Computed values

| Formula | Symmetry | Case | Method | Remark | Result | experiment |
|---|---|---|---|---|---|---|
| orthorhombic iron diantimonide(010) surface | Pnnm, #58 | film thickness 9.6 Å | DFT-PBEsol | doubtful | mean distance to the nearest neighbour 2.480 Å; distance between the film's outermost nuclei 8.419 Å; shortest distance between two atoms 2.419 Å | - |
| germanium | - | - | DFT-PBEsol | - | volume 23.0 Å³/atom | volume 22.63 Å³/atom (diffraction) |
| monoclinic LuScSi₂O₇ | C2, #5 | - | DFT-PBEsol | - | lattice constant a 6.625 Å; lattice constant b 8.644 Å; lattice constant c 4.707 Å | - |
| orthorhombic Na₂Si₂Se₅ | Cmcm, #63 | neutral vacancy on the Si sublattice (V_{Si}) (site 1 of 2), 36-atom supercell, referenced to the pure elements | PET-OMat-S (machine-learned potential) | - | formation energy 2.92 eV | - |
| orthorhombic NbW₃Se₈ | Pmm2, #25 | - | optB88-vdW | doubtful: it includes the strain energy of another functional's geometry | formation energy -0.61 eV/atom | - |
| orthorhombic TiIrSi | Pnma, #62 | neutral Si on the Ir site (Si_{Ir}), 24-atom supercell, referenced to the pure elements | DFT-PBE | doubtful: it includes the strain energy of another functional's geometry | formation energy 1.70 eV | - |
| FeB-type TiSi | Pnma | - | RPBE | doubtful: it includes the strain energy of another functional's geometry | formation energy -0.73 eV/atom | formation enthalpy -39.2 kcal/mol (298 K) |
| orthorhombic dicadmium stannate | - | neutral vacancy on the Cd sublattice (V_{Cd}), 28-atom supercell, referenced to the pure elements | DFT-PBEsol | - | formation energy 4.61 eV | - |
| orthorhombic Te₆O₁₁Br₂ | Cmcm, #63 | S substituting for Br (S_{Br}), 1 out of 4 | HSE06+D3(BJ)-ATM | - | theoretical widest gap near the Fermi level 1.686 eV; theoretical gap between filled and empty levels 1.522 eV; net spin moment of the cell 1 μB; largest spin moment on one atom 0.638 μB | - |
| Na4TiSnO6 | C2 | - | MACE-MPA-0 (machine-learned potential) | - | transverse speed of sound in a polycrystal 3.602 km/s; elastic Debye temperature 518.5 K | - |
| NbAs2 | C2/m | (100) surface, 16.2 Å film | DFT (LDA) | - | mean distance to the nearest neighbour 2.587 Å; distance between the film's outermost nuclei 14.46 Å; shortest distance between two atoms 2.454 Å | - |
| monoclinic ordered Hf₀.₅Zr₀.₅S₂ | C2/m, #12 | - | HSE06@PBE | - | theoretical smallest direct gap 1.680 eV | - |
| beta-Sn3N4 | P63/m | - | SevenNet-0 (machine-learned potential) | - | bulk modulus 103 GPa | Sn3N4 (γ, spinel, Fd-3m): bulk modulus 149 GPa (equation of state) |
| Sn2Pt2S3Se5 | Pm | - | rev-vdW-DF2 | - | theoretical smallest direct gap 0.951 eV | - |
| trigonal In₃Ga₂AlP₆ | P3m1, #156 | neutral vacancy on the P sublattice (V_{P}) (site 5 of 6), cell size N_atoms = 36 | PBE0 | doubtful | theoretical widest gap near the Fermi level 0.779 eV; net spin moment of the cell 1 μB | - |
| ThNiIn | P-62m | Pt substituting for Ni (next to 3 In and 6 Th), 11.1% Pt | r²SCAN+SOC | - | density of states within about 0.4 eV of the Fermi level 0.553 states/eV per atom | - |
| zinc telluride(110) surface | - | film thickness 10.9 Å | rSCAN | - | electron affinity 3.47 eV | ZnTe (F-43m): electron affinity 3.5 eV (approximate value) |
| orthorhombic Na₃Ag₂F₅ | Immm, #71 | - | SevenNet-0 (machine-learned potential) | - | volume 14.4 Å³/atom | - |
| ordered BiSbTe₂.₅Se₀.₅ | - | free-standing 2D crystal | DFT-PBE | doubtful | ionization energy 5.17 eV | - |
| trigonal Nb₃VC₂(112̄0) surface | P3m1, #156 | film thickness 7.7 Å | DFT-HSE06 | - | work function 3.33 eV | - |
| NbSn2S6 | P-3m1 | - | rVV10 | - | density of states within about 0.4 eV of the Fermi level 0.260 states/eV per atom | - |
| antifluorite dirubidium selenide | Fm3̄m, #225 | - | HSE06@PBE | - | theoretical band gap 2.72 eV | - |
| LaLu3Zr4O14 | R-3m | - | SevenNet-l3i5 (machine-learned potential) | - | volume 13.5 Å³/atom | - |
| Cr5Te5S3 | Cm | - | SevenNet-l3i5 (machine-learned potential) | - | formation energy -0.42 eV/atom | - |